Calculated properties

* Al6N5As (R3), biaxially strained by -1% in the (0001) plane: HSE06 computed minimum direct band gap 3.367 eV, hole conductivity effective mass (directional harmonic mean) 0.880 m_e, total energy per atom referenced to zero strain 3.061 meV/atom, direction-averaged in-plane stress σip (positive for tension) -4.099 GPa
* InRh2Mn (P4/mmm), biaxially strained by +2% in the (001) plane: optB86b-vdW computed electronic band gap 0.0 eV
* Mg5FeNi2O8 (P4/mmm): PBEsol (remark: not the ground state) bulk elastic modulus 154 GPa
* PtTiSe4 (P2/m): rev-vdW-DF2 atomic volume 22 Å3/atom
* Hf6NiPt (Pm-3): r²SCAN+rVV10 enthalpy of formation -0.3 eV per atom
* Al4Ga3Ba2Ge (P-4m2): HSE03 atomic volume 23 Å3/atom
* Cu3AsTe4 (Pmn2_1), biaxially strained by +0.75% in the (001) plane: r2SCAN a-axis length 8.483 Å, cell parameter along the b axis 7.285 Å, c lattice constant 6.915 Å, density 6.030 g/cm³, mean NN distance 2.563 Å, shortest Te–neighbor distance in the first coordination shell 2.540 Å
* Pt7Fe2 (P-31m): PBEsol+DMFT maximum long-time d-shell magnetic moment in the paramagnetic phase 2.817 μ_B, maximum short-time (τ = 0) d-shell moment 2.973 μ_B
* AlIn2TiO6 (R3), +2% (0001) biaxial strain, out-of-plane dimension fixed: LDA density of states N(E) averaged over approximately EF ± 0.2 eV 0.477 states/eV per atom, near-EF spin polarization 87.64 %, maximum local spin moment 0.640 μ_B
* Co2B (dicobalt boride) (P6_3/mmc): PBEsol (remark: without LO-TO splitting) top zone-centre optical mode 696 1/cm
* MnFeSn2 (P4/mmm): PET-OMat-S (machine-learned potential) (remark: not the ground state) lowest zone-center optical phonon frequency (negative if imaginary) 99.94 1/cm
* CaTiPb2O6 (P4mm), +1.5% biaxial strain in the (001) plane: r2SCAN (remark: doubtful) hole conductivity effective mass (directional harmonic mean) 0.821 m_e
* Pt2HfS6 (P-31m): evGW0@r²SCAN computed electronic band gap 2.2 eV
* ReTe2 (rhenium ditelluride) (P-6m2): r²SCAN-L (remark: doubtful: it includes the strain energy of another functional's geometry) enthalpy of formation 0.1 eV per atom
* Nb8V (I4/mmm): r2SCAN atomic volume 17 Å3/atom
* La5BaS8 (I-4): TM density of states N(E) averaged over approximately EF ± 0.4 eV 0.572 states/eV per atom
* Fr3RbAg4 (Pmmm): r2SCAN θD^el 94.64 K
* InRu2Ta (Fm-3m), +6.75% shear, axes [110] and [001]: HSE06 computed electronic band gap 0.0 eV
* Zr3S2Te2Se2 (P1), P1 ordered phase, 53% dissimilar pairs: MACE-MPA-0 (machine-learned potential) (remark: doubtful: it includes the strain energy of another functional's geometry) enthalpy of formation -1.2 eV per atom
* Pt2Zr2Se5Te3 (P3m1): rev-vdW-DF2 atomic volume 25 Å3/atom
* Ti2InGe (P4/mmm): AM05 (remark: doubtful: it includes the strain energy of another functional's geometry) enthalpy of formation -0.4 eV per atom
* CsRbMgCrH6 (P3m1), spins ferromagnetic: HSE06 maximum local spin moment 1.983 μ_B
* CuAuLi8 (I41/a): r2SCAN a-axis length 8.799 Å, c lattice constant 8.249 Å, density 3.287 g/cm³, mean NN distance 2.717 Å, shortest Au–neighbor distance in the first coordination shell 2.764 Å, maximum first-shell Au–neighbour separation r_max 2.811 Å
* Ge9C (I-4): GFN1-xTB (tight binding) atomic volume 22 Å3/atom
* BiBaK (P-62m): PBEsol bulk elastic modulus 22 GPa
* Ga6Zn2Y (P6/mmm): r2SCAN density of states N(E) averaged over approximately EF ± 0.2 eV 0.363 states/eV per atom
* Y2Ni4AlSi3 (P-4m2), -0.8% biaxial strain in the (001) plane: PBEsol total energy per atom referenced to zero strain 1.170 meV/atom, direction-averaged in-plane stress σip (positive for tension) -1.506 GPa
* La6GeSb2 (Amm2): SevenNet-0 (machine-learned potential) (remark: doubtful) GH 6.81 GPa, E_VRH 19.47 GPa, ν_VRH 0.429, longitudinal sound velocity vl (polycrystalline) 2.905 km/s, polycrystalline transverse sound velocity 1.022 km/s, θD^el 108.3 K
* BaSrIn4O8 (P1): PBEsol average electron effective mass 0.25 m_e
* ScSi2 (scandium disilicide) (Cmcm): OFR2 atomic volume 17 Å3/atom; vs experiment: ScSi2 (P6/mmm): volume 14.97 Å³/atom (diffraction)
* GeS2 (germanium disulfide) (P4_2/nmc), at 3 GPa: r²SCAN50 computed electronic band gap 5.2 eV; vs experiment: GeS2 (amorphous, glass) at ambient pressure: optical gap 3.2 eV (approximate)
* Al2Ag3Y (Cmmm): BEEF-vdW atomic volume 20 Å3/atom